## Y4Sb2O (space group I4/mmm), on the lattice of Lu4Sb2O
DFT-PBE results
nearest-neighbor distance averaged over all atoms: 2.684 Å
average distance from the Y site to the atoms in its nearest-neighbour shell: 2.896 Å

## YLuTa2O8 (space group P2), +2.4% biaxial strain in the (010) plane
DFT-r2SCAN results
remark: doubtful: two programs disagree under PBEsol
reciprocal of the direction-averaged inverse hole effective mass: 1.646 m₀
strain energy: 14.33 meV per atom

## β-iron monoboride (space group Pnma), +2.4% biaxial strain in the (100) plane
DFT-PBE results
cell length a: 5.257 Å
b-axis lattice constant: 3.019 Å
length of lattice vector c: 4.090 Å
theoretical density: 6.821 g/cm3
nearest-neighbor distance averaged over all atoms: 1.979 Å
distance from iron to the closest atom in its first coordination shell: 2.131 Å
experiment: FeB (Pnma): a = 5.493 Å (polycrystal, XRD, on the paper's own axes); unstrained FeB (Pnma): density 6.75 g/cm³

## CoPtPd2Si4 (space group Pm), +2% uniaxial strain along [010], other dimensions held
DFT (LDA) results
electronic DOS in a window of about ±0.2 eV centered on the Fermi energy: 0.289 states/eV per atom

## ZnO (space group F-43m), +3% uniaxial strain along [111], other dimensions held
WC results
calculated minimum direct energy gap: 0.527 eV
experiment: unstrained ZnO (zinc blende, F-43m): band gap 3.27 eV

## InAu7O4 (space group C2/m), +3% biaxial strain in the (100) plane
DFT-PBE results
remark: doubtful
reciprocal of the direction-averaged inverse hole effective mass: 2.043 m₀

## SrSnTi2Se6 (space group P4/mmm), at 3 GPa
DFT-PBE results
cell length a: 4.935 Å
length of lattice vector c: 9.866 Å
theoretical density: 5.362 g/cm3
nearest-neighbor distance averaged over all atoms: 2.667 Å
distance from strontium to the closest atom in its first coordination shell: 3.490 Å
distance from strontium to the furthest atom in its first coordination sphere: 3.534 Å

## SrHg2SnO5 (space group P3m1)
PBE+D3(BJ) results
formation energy from the elements: -1.03 eV/atom

## InZnAlO4 (space group R3m)
mBJ results
calculated VBM–CBM gap: 2.16 eV

## LiSbTe2 (space group C2/m)
DFT-PBEsol results
atomic volume: 27.4 Å³ per atom

## InSbS3 (space group C2/m)
DFT (LDA) results
reciprocal of the direction-averaged inverse hole effective mass: 0.561 m₀

## RhCu2 (space group P-3m1)
DFT-PBEsol results
atomic volume: 12.3 Å³ per atom